compound; space group; system; functional; result; experiment
monoclinic ordered Ga₀.₅Al₀.₅N; #8; +2.25% axial strain in the [100] direction; r2SCAN+D4; "⟨ε_∞⟩ 4.803; long-wavelength refractive index n_∞ averaged over polarisation directions 2.192"; Ga0.5Al0.5N (alloy, P63mc): electronic permittivity 4.4 (film, in the basal plane, infrared ellipsometry)
orthorhombic rubidium sodium silver oxide RbNa₂AgO₂; #58; -; r²SCAN; enthalpy of formation -1.10 eV/atom; -